Computed values

Zr4Mn3Fe3Ni2 (No. 38)
functional: r2SCAN meta-GGA
maximum local magnetic moment: 3.29 μ_B
magnetic polarization J: 0.82 T
absolute DOS spin polarization at E_F: 19 %
energy of the lowest non-ferromagnetic order relative to the ferromagnetic state: 41 meV per magnetic atom

Cu6PtO8 (No. 12)
functional: r2SCAN meta-GGA
maximum local magnetic moment: 0.59 μ_B
magnetic polarization J: 0.00 T
absolute DOS spin polarization at E_F: 89 %
energy of the lowest non-ferromagnetic order relative to the ferromagnetic state: -33 meV per magnetic atom

Ca9Pt2O9 (No. 139)
functional: r2SCAN meta-GGA
remark: the magnetic order is undecided
maximum local magnetic moment: 0.63 μ_B
magnetic polarization J: 0.07 T
absolute DOS spin polarization at E_F: 66 %
energy of the lowest non-ferromagnetic order relative to the ferromagnetic state: 0.0 meV per magnetic atom

NaSc7N7 (No. 123)
functional: DFT (PBEsol)
remark: the magnetic order is undecided
maximum local magnetic moment: 0.05 μ_B
magnetic polarization J: 0.04 T
absolute DOS spin polarization at E_F: 37 %

HgAl7Cr7TaSb8O48 (No. 5)
functional: r2SCAN+U
remark: the magnetic order is undecided
maximum local magnetic moment: 1.80 μ_B
magnetic polarization J: 0.22 T
energy of the lowest non-ferromagnetic order relative to the ferromagnetic state: 0.0 meV per magnetic atom

MgNi2O4 (No. 141)
functional: HSE06 hybrid DFT
remark: the magnetic order is undecided
maximum local magnetic moment: 0.86 μ_B
magnetic polarization J: 0.34 T
energy of the lowest non-ferromagnetic order relative to the ferromagnetic state: 0.0 meV per magnetic atom

TlFe(CO3)(SeO3) (No. 1)
functional: r2SCAN+U+rVV10
maximum local magnetic moment: 4.01 μ_B
magnetic polarization J: 0.00 T
energy of the lowest non-ferromagnetic order relative to the ferromagnetic state: -15 meV per magnetic atom

VMn2C2 (No. 63)
functional: r2SCAN meta-GGA
maximum local magnetic moment: 2.67 μ_B
magnetic polarization J: 0.00 T
absolute DOS spin polarization at E_F: 0.00 %
energy of the lowest non-ferromagnetic order relative to the ferromagnetic state: -10.8 meV per magnetic atom

L10 iron platinum
functional: r2SCAN meta-GGA
maximum local magnetic moment: 3.29 μ_B
magnetic polarization J: 1.49 T
absolute DOS spin polarization at E_F: 56 %
energy of the lowest non-ferromagnetic order relative to the ferromagnetic state: 25 meV per magnetic atom
measured: ordered moment = 2.8 μB (for Fe, by neutron diffraction, on a bulk sample), net moment = 1.7 μB/atom

Gd2Cr3O12 (C2/c)
functional: r2SCAN meta-GGA
remark: the magnetic order is undecided
maximum local magnetic moment: 6.88 μ_B
magnetic polarization J: 0.00 T
energy of the lowest non-ferromagnetic order relative to the ferromagnetic state: 0.0 meV per magnetic atom

Ca8Mg5Fe2Si16O48 (C2)
functional: r2SCAN+U
maximum local magnetic moment: 4.02 μ_B
magnetic polarization J: 0.00 T
energy of the lowest non-ferromagnetic order relative to the ferromagnetic state: -3 meV per magnetic atom

HfMnRh2 (Fm-3m)
functional: r2SCAN meta-GGA
maximum local magnetic moment: 4.10 μ_B
magnetic polarization J: 0.91 T
absolute DOS spin polarization at E_F: 7 %
energy of the lowest non-ferromagnetic order relative to the ferromagnetic state: 81 meV per magnetic atom

CeTbSe3 (R3c)
functional: r2SCAN meta-GGA
remark: 4f moments left out
maximum local magnetic moment: 1.02 μ_B
magnetic polarization J: 0.00 T
energy of the lowest non-ferromagnetic order relative to the ferromagnetic state: -0.6 meV per magnetic atom

YNi2 (No. 191)
functional: r2SCAN meta-GGA
maximum local magnetic moment: 0.40 μ_B
magnetic polarization J: 0.00 T
absolute DOS spin polarization at E_F: 0.00 %
energy of the lowest non-ferromagnetic order relative to the ferromagnetic state: -4 meV per magnetic atom

Cs2Ni33Ge15 (No. 164)
functional: r2SCAN+rVV10
remark: the magnetic order is undecided
maximum local magnetic moment: 0.07 μ_B
magnetic polarization J: 0.02 T
absolute DOS spin polarization at E_F: 31 %
energy of the lowest non-ferromagnetic order relative to the ferromagnetic state: 1 meV per magnetic atom

MoIn31Sn15SbTe16 (No. 1)
functional: r2SCAN+rVV10
maximum local magnetic moment: 2.57 μ_B
magnetic polarization J: 0.00 T
absolute DOS spin polarization at E_F: 0.00 %
energy of the lowest non-ferromagnetic order relative to the ferromagnetic state: -4 meV per magnetic atom

mawsonite Cu6Fe2SnS8
functional: r2SCAN meta-GGA
maximum local magnetic moment: 3.15 μ_B
magnetic polarization J: 0.00 T
energy of the lowest non-ferromagnetic order relative to the ferromagnetic state: -214 meV per magnetic atom

BaCoIrAs2 (No. 129)
functional: r2SCAN meta-GGA
remark: the magnetic order is undecided
maximum local magnetic moment: 0.79 μ_B
magnetic polarization J: 0.00 T
absolute DOS spin polarization at E_F: 0.00 %
energy of the lowest non-ferromagnetic order relative to the ferromagnetic state: -1 meV per magnetic atom

BaLa10Ru7Rh3Si8O (No. 38)
functional: r2SCAN meta-GGA
remark: the magnetic order is undecided
maximum local magnetic moment: 0.06 μ_B
magnetic polarization J: 0.02 T
absolute DOS spin polarization at E_F: 3 %

Ti2ZnBi (I4/mmm)
functional: r2SCAN meta-GGA
maximum local magnetic moment: 0.97 μ_B
magnetic polarization J: 0.00 T
absolute DOS spin polarization at E_F: 0.00 %
energy of the lowest non-ferromagnetic order relative to the ferromagnetic state: -14 meV per magnetic atom

FeCoB8 (P2/m)
functional: r2SCAN meta-GGA
maximum local magnetic moment: 0.79 μ_B
magnetic polarization J: 0.24 T
energy of the lowest non-ferromagnetic order relative to the ferromagnetic state: 48 meV per magnetic atom

YFe4Pt2 (P42/mnm)
functional: r2SCAN meta-GGA
maximum local magnetic moment: 3.07 μ_B
magnetic polarization J: 1.27 T
absolute DOS spin polarization at E_F: 19 %
energy of the lowest non-ferromagnetic order relative to the ferromagnetic state: 119 meV per magnetic atom

Al7CrTa16O48 (No. 65)
functional: r2SCAN meta-GGA
maximum local magnetic moment: 2.44 μ_B
magnetic polarization J: 0.00 T
energy of the lowest non-ferromagnetic order relative to the ferromagnetic state: -48 meV per magnetic atom

Ba2CuPaO6 (No. 225)
functional: r2SCAN meta-GGA
maximum local magnetic moment: 0.95 μ_B
magnetic polarization J: 0.00 T
energy of the lowest non-ferromagnetic order relative to the ferromagnetic state: -56 meV per magnetic atom

Ga15MoN16 (Cm)
functional: r2SCAN meta-GGA
maximum local magnetic moment: 1.39 μ_B
magnetic polarization J: 0.09 T

Mo3Cr23Fe2Zn2 (No. 38)
functional: DFT (PBEsol)
remark: the magnetic order is undecided
maximum local magnetic moment: 1.53 μ_B
magnetic polarization J: 0.12 T
absolute DOS spin polarization at E_F: 3 %

NiMnO3 (No. 73)
functional: HSE06 hybrid DFT
maximum local magnetic moment: 2.65 μ_B
magnetic polarization J: 0.24 T
energy of the lowest non-ferromagnetic order relative to the ferromagnetic state: -21 meV per magnetic atom
measured: NiMnO3 (R-3): ordered moment = 2.2 μB (for Mn, neutron diffraction); NiMnO3 (ilmenite, R-3): saturation magnetisation = 0.126 T (298 K)

Mn3Pd2 (No. 12)
functional: r2SCAN+rVV10
maximum local magnetic moment: 4.03 μ_B
magnetic polarization J: 0.00 T
absolute DOS spin polarization at E_F: 0.00 %
energy of the lowest non-ferromagnetic order relative to the ferromagnetic state: -221 meV per magnetic atom

MnSn3O8 (No. 65)
functional: r2SCAN+rVV10
maximum local magnetic moment: 2.46 μ_B
magnetic polarization J: 0.00 T
energy of the lowest non-ferromagnetic order relative to the ferromagnetic state: -25 meV per magnetic atom

Ti3Si2 (No. 186)
functional: r2SCAN meta-GGA
remark: the magnetic order is undecided
maximum local magnetic moment: 0.20 μ_B
magnetic polarization J: 0.00 T
absolute DOS spin polarization at E_F: 0.00 %
energy of the lowest non-ferromagnetic order relative to the ferromagnetic state: -3 meV per magnetic atom

Ca3V12O29(BO3) (P1)
functional: HSE06 hybrid DFT
remark: the magnetic order is undecided
maximum local magnetic moment: 1.44 μ_B
energy of the lowest non-ferromagnetic order relative to the ferromagnetic state: 1 meV per magnetic atom

Na2PaI6 (No. 58)
functional: r2SCAN+rVV10
remark: the magnetic order is undecided
maximum local magnetic moment: 1.04 μ_B
magnetic polarization J: 0.03 T
energy of the lowest non-ferromagnetic order relative to the ferromagnetic state: 0.0 meV per magnetic atom